Simulation summary

ScTaPb2Ge2 (No. 5) (+1.5% biaxial strain in the (100) plane) was studied in GGA-PBE, where its average volume per atom equals 21.5 Å^3/atom.
Measurements on unstrained NiS (P63/mmc) find a volume of 13.71 Å³/atom (300 K, diffraction). Within PET-OMat-S (machine-learned potential), alpha-NiS (P63/mmc) (-2.4% biaxial strain in the (0001) plane) is found to have an average volume per atom of 13.0 Å^3/atom.
Within r²SCAN, CuZnO2 (P3m1) is found to have a lowest ω_opt(Γ) (< 0 if imaginary) of 79.34 cm^-1.
Experiment gives Na3Sb (P63/mmc) a volume of 29.48 Å³/atom (diffraction). Within GGA-PBE, hexagonal Na3Sb (P63/mmc) is found to have an average volume per atom of 29.7 Å^3/atom.
Within GGA-PBE, BiSbO4 (Cmmm) (at 4 GPa) is found to have a theoretical band-gap energy of 0.86 eV.
Within revPBE, AgAu2 (No. 139) is found to have a density of electronic states g(E) within roughly 0.2 eV on either side of the Fermi level of 0.304 states/eV per atom and a mean Fermi velocity ⟨v_F⟩ of 11.03 10⁵ m/s.
LaAgO2 (P63/mmc) (at 10 GPa) was studied in HSE06@PBE, where its theoretical band-gap energy equals 4.27 eV.
C5Si (No. 156) (-1.5% biaxial strain in the (0001) plane) was studied in GGA-PBEsol (remark: without LO-TO splitting), where its highest Γ-point phonon frequency equals 1239 cm^-1.